Computed values

With DFT-PBE, we obtain for a neutral tin antisite on the germanium site (Sn_Ge) in ordered Sn0.25Ge0.125Si0.625 (space group R3m) (32-atom host supercell) a DOS within ~0.4 eV of EF of 0.052 states/eV per atom. With PET-OMat-S (machine-learned potential), we obtain for ordered Ta0.5Nb0.5 (space group R-3m) a volume of 18.3 Å³ per atom. With PET-OMat-S (machine-learned potential), we obtain for intermetallic Fe2CoNi (space group Pmma) (remark: doubtful: it relaxed to a cell whose proportions differ from the given one's by over 8%) a volume of 11.4 Å³ per atom. Calculations on the (100) surface of SiGe (space group I-4m2) (7.8 Å film, hydrogen-capped) with PW91 yield an ionisation energy of 4.57 eV. Calculations on the (001) face of ThGeO4 (space group I41/a) (t_film = 5.7 Å) with r²SCAN+D3(BJ)-ATM yield a conduction band minimum below the vacuum level of 2.47 eV. With DFT (LDA), we obtain for Au substituting for Pd in PdNiSi2 (space group P21/m) (1 in 8) (remark: doubtful: it includes the strain energy of another functional's geometry) an energy of substitution of 1.41 eV. Calculations on cadmium substituting for aluminum (Cd_Al) in Al2AsPO8 (space group I-4) (1 of 4 replaced) with DFT-PBEsol yield a lattice constant a of 7.312 Å, a length of lattice vector c of 15.37 Å, an average of the 4 shortest interatomic distances from the doping site of 2.126 Å and a per-atom volume change ΔV/V0 of 6.142 %. With DFT-PBE, we obtain for the (110) face of NaCl-type SrTe (t_film = 18.7 Å) a conduction band minimum below the vacuum level of 2.70 eV. In experiments on SrTe (Fm-3m), the electron affinity is 2.4 eV (temperature dependence of conductivity and thermionic emission). Calculations on the (001) face of cubic Na3PS4 (t_film = 13.8 Å) with DFT-PBEsol yield a surface energy γ of 0.31 J m-2. Calculations on the (010) surface of InGa4P5 (space group Cm) (7.8 Å film) with DFT (LDA) yield a calculated minimum direct band gap of 1.423 eV. With PET-MAD-S 1.6 (machine-learned potential), we obtain for hafnium zirconium tantalum nitride (HfZr4Ta2N7) (space group C2/m) a ΔEf of -1.68 eV per atom. With DFT (LDA), we obtain for a (100) thin film of intermetallic WNb (approx. thickness 10 Å, Ni instead of the outermost Nb) a nearest-neighbor distance averaged over all atoms of 2.595 Å, a vertical distance between the top and bottom atoms of 7.420 Å and a shortest interatomic distance between a substituted site and the remainder of the film of 2.504 Å. Calculations on the (100) face of InGa2AsSb2 (space group I-4m2) (t_film = 5.5 Å) with PBE+D3 yield a WF of 4.24 eV. With DFT-PBE, we obtain for a neutral potassium vacancy defect (Vac_K) (12-fold site) in potassium manganese chloride (K3Mn2Cl7) (space group I4/mmm) (24-atom host supercell) a total spin magnetic moment of the cell of 19 Bohr magnetons and a maximum spin magnetic moment on a single atom of 4.179 Bohr magnetons. With DFT (LDA), we obtain for a neutral Li interstitial in Ga2SeS (space group P-3m1) (48-atom cell, from the pure elements) (remark: doubtful: it includes the strain energy of another functional's geometry) an energy of formation of -0.43 eV. With HSE06@PBE, we obtain for a 2D sheet of gold thallium iodide (AuTlI4) (space group P21/c) (layer number N = 1) an ionisation energy of 6.45 eV. Calculations on niobium substituting for tantalum (Nb_Ta) in ordered K0.5Na0.5TaO3 (space group P4/mmm) (1 of 6 replaced) with DFT (LDA) yield a calculated largest spacing between adjacent energy levels near the Fermi level of 1.786 eV and a calculated energy gap between occupied and unoccupied states of 1.786 eV. With SevenNet-0+D3(BJ) (machine-learned potential), we obtain for Sr2HfTiO6 (space group P4/mmm) a volume of 13.0 Å³ per atom. Calculations on ruthenium substituting for gallium (Ru_Ga) (site 1 of 2) in ordered In0.4Ga0.4Al0.2P (space group Cm) (1 of 6 replaced) with DFT (LDA) (remark: doubtful: the moment doesn't fit the electron count, so bands are partly filled on this k-mesh) yield a total spin magnetic moment of the cell of 0.887 Bohr magnetons and a maximum spin magnetic moment on a single atom of 0.353 Bohr magnetons. With DFT-PBE, we obtain for the (100) face of hafnium tin oxide (HfSnO4) (space group P-421m) (t_film = 4.8 Å) an ionisation energy of 7.77 eV. With PET-MAD-S 1.6+D3(BJ) (machine-learned potential), we obtain for CdHgPCl (space group R3m) an elastic stiffness constant C44 of 3.78 GPa and a Poisson's ratio from the Hill-averaged bulk and shear moduli of 0.371. With DFT-PBEsol, we obtain for the (010) face of ordered Zr0.5Ti0.5O2 (space group P21212) (t_film = 10.3 Å) a calculated energy band gap of 2.87 eV. In the lab, bulk Zr0.5Ti0.5O2 (alloy, Pbcn) shows a band gap of 3.65 eV (diffuse reflectance at room temperature). With DFT-PBEsol, we obtain for the (11-20) face of cobalt nickel silicide (CoNi2Si6) (space group P-3m1) (t_film = 3.8 Å) a calculated energy band gap of 0.00 eV. With DFT-r2SCAN, we obtain for niobium substituting for tantalum (Nb_Ta) (11-fold site) in intermetallic Ti2TaCo3 (space group Cm) (25% Nb-doped) a lattice constant a of 11.32 Å, a b lattice parameter of 3.661 Å, a length of lattice vector c of 7.746 Å, an average of the 11 shortest interatomic distances from the doping site of 2.721 Å and a per-atom volume change ΔV/V0 of 0.052 %. Calculations on bcc Mo with DFT-r2SCAN yield a Poisson's ratio from the Hill-averaged bulk and shear moduli of 0.298, an aggregate compressional wave velocity VP of 6.590 km/s, a transverse wave speed cT in a polycrystalline solid of 3.536 km/s and a θD from elastic constants of 470.0 K. When it is measured, the Poisson's ratio is 0.32 (isotropic), the longitudinal speed of sound is 6.29 km/s (293 K), the transverse speed of sound is 3350 m/s (bcc) and the Debye temperature is 470 K (bcc (β), calorimetric, low-temperature specific heat). With DFT-PBEsol, we obtain for the (111) surface of bcc Fe (space group Im-3m) (4.0 Å film) (remark: doubtful) a nearest-neighbor distance averaged over all atoms of 2.285 Å and a shortest nearest-neighbor distance of 2.259 Å. With DFT-PBE, we obtain for ordered ZnSn0.5Ge0.5O3 (space group R3) a volume of 11.1 Å³ per atom. Calculations on a 2D sheet of SnGePCl (space group Pmn21) (layer number N = 1) with HSE06@PBE yield a conduction band minimum below the vacuum level of 4.26 eV. With PET-OMat-S (machine-learned potential), we obtain for Bi substituting for V in HfVTe4 (space group P2/m) (1 in 4) (remark: doubtful: it includes the strain energy of another functional's geometry) an energy of substitution of 1.09 eV. With DFT-PBEsol, we obtain for C15 Pt2Ca a DOS within ~0.4 eV of EF of 0.560 states/eV per atom. Calculations on ZrTa3C4 (space group Pm-3m) with DFT-PBE yield a ΔEf of -0.72 eV per atom. Calculations on a 2D sheet of CdI2-type HfSe2 (2 layers thick) with DFT-PBEsol yield an ionisation energy of 5.53 eV.